DFT results

At the DFT-PBEsol level, Mn2IrCoGe2 [P-6m2] shows a lattice constant a of 4.148 Å, a unit-cell parameter c of 5.170 Å, a crystallographic density D_x of 10.91 g/cm3 and an average distance from each atom to its closest neighbor of 2.426 Å.
According to PBE+D3(BJ), AlB₃N₄ [Imm2] (at p = 0.5 GPa) has a lattice constant a of 2.638 Å, a cell parameter along the b axis of 12.53 Å, a unit-cell parameter c of 4.709 Å, a crystallographic density D_x of 2.463 g/cm3, an average distance from each atom to its closest neighbor of 1.499 Å and a minimum first-shell distance around Al of 1.663 Å.
According to DFT-PBEsol, rock-salt TiN [Fm-3m] has a lattice constant a of 4.204 Å, a crystallographic density D_x of 5.532 g/cm3, an average distance from each atom to its closest neighbor of 2.102 Å, a minimum first-shell distance around Ti of 2.102 Å and a largest Ti–ligand distance in the first coordination shell of 2.102 Å. Measurements on it find a = 4.246 Å (cubic, 298 K) and a density of 5.398 g/cm³ (NaCl (B1) type, 298 K, theoretical density).
At the DFT-r2SCAN level, CSi₃ [P4̄m2] (+3.6% isotropic strain within the (001) plane) shows a lattice constant a of 3.551 Å, a unit-cell parameter c of 4.887 Å, a crystallographic density D_x of 2.594 g/cm3, an average distance from each atom to its closest neighbor of 2.101 Å, a minimum first-shell distance around Si of 2.039 Å and a largest Si–ligand distance in the first coordination shell of 2.287 Å.
At the DFT-PBEsol level, BaHfO₆SrZr [R3̄m] (+2% uniaxial strain parallel to [11̄00]) shows a lattice constant a of 5.943 Å, a unit-cell parameter c of 28.55 Å, a crystallographic density D_x of 6.824 g/cm3, an average distance from each atom to its closest neighbor of 2.242 Å, a minimum first-shell distance around O of 2.063 Å and a largest O–ligand distance in the first coordination shell of 2.103 Å.
According to DFT-PBEsol, Pb₄Se₅Sn [R3̄m] has a lattice constant a of 4.293 Å, a unit-cell parameter c of 52.61 Å, a crystallographic density D_x of 7.965 g/cm3, an average distance from each atom to its closest neighbor of 3.029 Å, a minimum first-shell distance around Se of 2.988 Å and a largest Se–ligand distance in the first coordination shell of 3.053 Å.
At the DFT-PBE level, wurtzite magnesium telluride shows a lattice constant a of 4.607 Å, a unit-cell parameter c of 7.499 Å, a crystallographic density D_x of 3.659 g/cm3 and an average distance from each atom to its closest neighbor of 2.817 Å. Experimentally, it has a = 4.53, c = 7.36 Å (wurtzite (B4)) and a density of 3.81 g/cm³ (β, wurtzite).
According to PBE+U, BaCr₄O₈Sr [Immm] has a lattice constant a of 3.959 Å, a cell parameter along the b axis of 8.462 Å and a unit-cell parameter c of 12.00 Å.
At the DFT-PBEsol level, B2 cobalt monoaluminide [Pm3̄m] (at p = 6 GPa) shows a lattice constant a of 2.794 Å, a crystallographic density D_x of 6.543 g/cm3, an average distance from each atom to its closest neighbor of 2.419 Å and a mean distance d_avg of the 8 nearest atoms from the Al site of 2.419 Å. Experiment gives CoAl (CsCl type, Pm-3m) at ambient pressure a = 2.86 Å. Experiment gives CoAl (B2, Pm-3m) at ambient pressure a density of 6.14 g/cm³ (from lattice parameters).
At the DFT-PBE level, MgMnOSe [Pm] (+2% isotropic strain within the (010) plane) shows a lattice constant a of 6.396 Å, a cell parameter along the b axis of 3.283 Å, a unit-cell parameter c of 6.599 Å, a crystallographic density D_x of 4.569 g/cm3, an average distance from each atom to its closest neighbor of 2.285 Å and a minimum first-shell distance around Mg of 2.167 Å.
According to DFT-PBE, cadmium monosulfide [P6₃mc] (at p = 1.5 GPa) has a lattice constant a of 4.164 Å, a unit-cell parameter c of 13.58 Å, a crystallographic density D_x of 4.707 g/cm3, an average distance from each atom to its closest neighbor of 2.548 Å, a minimum first-shell distance around S of 2.547 Å and a largest S–ligand distance in the first coordination shell of 2.550 Å. In the lab, CdS (greenockite, hexagonal, P63mc) at ambient pressure shows a density of 4.82 g/cm³.
According to DFT-PBEsol, Bi₂Sn₃ [Pn3̄m] (at p = 0.5 GPa) has a lattice constant a of 7.174 Å, a crystallographic density D_x of 6.962 g/cm3, an average distance from each atom to its closest neighbor of 3.107 Å, a minimum first-shell distance around Bi of 3.107 Å, a largest Bi–ligand distance in the first coordination shell of 3.107 Å and a relative change in volume ΔV/V_0 of -1.274 %.
According to DFT-PBE, N₃NbTaV [P3m1] (+2.4% isotropic strain within the (0001) plane) has a lattice constant a of 2.970 Å, a unit-cell parameter c of 8.369 Å, a crystallographic density D_x of 9.525 g/cm3, an average distance from each atom to its closest neighbor of 2.195 Å, a minimum first-shell distance around Ta of 2.228 Å and a largest Ta–ligand distance in the first coordination shell of 2.239 Å.
At the DFT-PBEsol level, cubic perovskite CsCdF3 [Pm-3m] shows a lattice constant a of 4.458 Å, a crystallographic density D_x of 5.667 g/cm3, an average distance from each atom to its closest neighbor of 2.413 Å, a minimum first-shell distance around Cd of 2.229 Å and a largest Cd–ligand distance in the first coordination shell of 2.229 Å. As measured, CsCdF3 (Pm-3m) has a = 4.47 Å and a density of 5.639 g/cm³ (perovskite (cubic), 298 K, X-ray).
At the DFT-PBEsol level, NbO₆RuSr₂ [I4/m] (-0.75% isotropic strain within the (001) plane) shows a lattice constant a of 5.534 Å, a unit-cell parameter c of 7.988 Å, a crystallographic density D_x of 6.315 g/cm3, an average distance from each atom to its closest neighbor of 2.102 Å, a minimum first-shell distance around Sr of 2.619 Å and a largest Sr–ligand distance in the first coordination shell of 2.985 Å.
At the DFT-PBE level, MoSi₆W₂ [C222] (+1.6% isotropic strain within the (001) plane) shows a lattice constant a of 4.686 Å, a cell parameter along the b axis of 8.126 Å, a unit-cell parameter c of 6.566 Å, a crystallographic density D_x of 8.396 g/cm3, an average distance from each atom to its closest neighbor of 2.564 Å and a minimum first-shell distance around W of 2.582 Å.
At the DFT-PBE level, ErCr6Pb6 [Cmmm] shows a lattice constant a of 5.911 Å, a cell parameter along the b axis of 9.792 Å and a unit-cell parameter c of 9.613 Å.
According to DFT-PBEsol, a free-standing 2D crystal of S₃SeW₂ has a lattice constant a of 3.176 Å, a cell parameter along the b axis of 5.496 Å, an average distance from each atom to its closest neighbor of 2.418 Å, a distance between the outermost atomic planes of 3.290 Å, a minimum first-shell distance around S of 2.393 Å and a largest S–ligand distance in the first coordination shell of 2.406 Å.
At the DFT-PBEsol level, CoFe₇ [Immm] (+0.5% isotropic strain within the (001) plane) shows a lattice constant a of 2.812 Å, a cell parameter along the b axis of 3.967 Å, a unit-cell parameter c of 15.78 Å, a crystallographic density D_x of 8.488 g/cm3, an average distance from each atom to its closest neighbor of 2.417 Å and a minimum first-shell distance around Fe of 2.416 Å.
According to DFT-PBE, AlInNSb [P3m1] has a lattice constant a of 3.940 Å, a unit-cell parameter c of 6.609 Å, a crystallographic density D_x of 5.188 g/cm3, an average distance from each atom to its closest neighbor of 2.175 Å, a minimum first-shell distance around N of 1.872 Å and a largest N–ligand distance in the first coordination shell of 1.872 Å.
According to DFT-PBEsol, O₆Pb₂SnTi [Pmm2] (-1.5% isotropic strain within the (001) plane) has a lattice constant a of 3.938 Å, a cell parameter along the b axis of 7.816 Å, a unit-cell parameter c of 4.253 Å, a crystallographic density D_x of 8.587 g/cm3, an average distance from each atom to its closest neighbor of 2.039 Å and a minimum first-shell distance around Pb of 2.497 Å.
At the DFT-PBE level, stannite copper zinc tin sulphide shows a lattice constant a of 5.464 Å, a unit-cell parameter c of 10.96 Å, a crystallographic density D_x of 4.461 g/cm3 and an average distance from each atom to its closest neighbor of 2.343 Å. Experiment gives it a = 5.427, c = 10.848 Å (kesterite, powder, X-ray diffraction) and a density of 4.567 g/cm³ (kesterite, powder, X-ray density, X-ray diffraction).
According to DFT-PBE, Ga2AlPAs2 [I-4m2] (+3% biaxial strain in the (001) plane) has a lattice constant a of 4.125 Å, a unit-cell parameter c of 16.52 Å, a crystallographic density D_x of 4.103 g/cm3, an average distance from each atom to its closest neighbor of 2.468 Å, a minimum first-shell distance around P of 2.444 Å and a largest P–ligand distance in the first coordination shell of 2.444 Å.
According to DFT-PBEsol, CoFe [P2/c] has a lattice constant a of 2.426 Å, a cell parameter along the b axis of 7.901 Å, a unit-cell parameter c of 4.836 Å, a crystallographic density D_x of 8.726 g/cm3, an average distance from each atom to its closest neighbor of 2.412 Å and an interaxial angle β in the conventional cell of 109.5 deg. Measurements on CoFe (wairauite, Pm-3m) find a density of 8.23 g/cm³ (calculated from X-ray cell).
At the DFT-PBE level, CIn₂NSc₆ [Fm3̄m] shows a lattice constant a of 9.021 Å, a crystallographic density D_x of 4.754 g/cm3 and an average distance from each atom to its closest neighbor of 2.439 Å.
According to PBE+D3(BJ), Janus SSeSn (+1% isotropic strain within the (0001) plane) has a lattice constant a of 3.791 Å, a unit-cell parameter c of 5.847 Å, a crystallographic density D_x of 5.242 g/cm3, an average distance from each atom to its closest neighbor of 2.654 Å, a minimum first-shell distance around Sn of 2.626 Å and a largest Sn–ligand distance in the first coordination shell of 2.710 Å.
At the DFT-r2SCAN level, stannite Cu₂GeHgS₄ [I4̄2m] (+2.25% isotropic strain within the (001) plane) shows a lattice constant a of 5.631 Å, a unit-cell parameter c of 10.18 Å, a crystallographic density D_x of 5.439 g/cm3, an average distance from each atom to its closest neighbor of 2.315 Å, a minimum first-shell distance around Hg of 2.594 Å and a largest Hg–ligand distance in the first coordination shell of 2.594 Å. Experimentally, unstrained Cu2GeHgS4 (I-42m) has a = 5.48, c = 10.532 Å (powder X-ray diffraction). Experimentally, unstrained Cu2GeHgS4 (stannite, I-42m) has a density of 5.53 g/cm³ (300 K, X-ray).
According to DFT-PBEsol, C₂SiTi [P3m1] (+1.6% isotropic strain within the (112̄0) plane) has a lattice constant a of 3.276 Å, a unit-cell parameter c of 5.134 Å, a crystallographic density D_x of 3.528 g/cm3, an average distance from each atom to its closest neighbor of 1.925 Å, a minimum first-shell distance around C of 1.894 Å and a largest C–ligand distance in the first coordination shell of 2.125 Å.
According to DFT-PBE, C₂N₂Nb₃Ta [R3̄m] (+1.6% isotropic strain within the (0001) plane) has a lattice constant a of 3.199 Å, a unit-cell parameter c of 30.39 Å, a crystallographic density D_x of 9.464 g/cm3, an average distance from each atom to its closest neighbor of 2.231 Å, a minimum first-shell distance around N of 2.219 Å and a largest N–ligand distance in the first coordination shell of 2.258 Å.
According to DFT-PBEsol, cadmium metastannate [R32] (+0.8% isotropic strain within the (112̄0) plane) has a lattice constant a of 5.603 Å, a unit-cell parameter c of 14.53 Å, a crystallographic density D_x of 7.097 g/cm3, an average distance from each atom to its closest neighbor of 2.116 Å, a minimum first-shell distance around Sn of 2.069 Å and a largest Sn–ligand distance in the first coordination shell of 2.139 Å. When unstrained CdSnO3 (perovskite type, Pnma) is measured, the density is 7.615 g/cm³ (X-ray cell volume).
According to PBE+D3(BJ), BiSb3S2Te4 [R3m] (+1.2% biaxial strain in the (001) plane) has a lattice constant a of 4.230 Å, a unit-cell parameter c of 56.86 Å, a crystallographic density D_x of 6.494 g/cm3, an average distance from each atom to its closest neighbor of 2.929 Å, a minimum first-shell distance around S of 2.737 Å and a largest S–ligand distance in the first coordination shell of 2.786 Å.
According to DFT-PBE, CdHgTe₄Zn₂ [Cm] (+3% uniaxial strain parallel to [010]) has a lattice constant a of 16.65 Å, a cell parameter along the b axis of 4.651 Å, a unit-cell parameter c of 7.747 Å, a crystallographic density D_x of 5.949 g/cm3, an average distance from each atom to its closest neighbor of 2.734 Å and a minimum first-shell distance around Cd of 2.845 Å.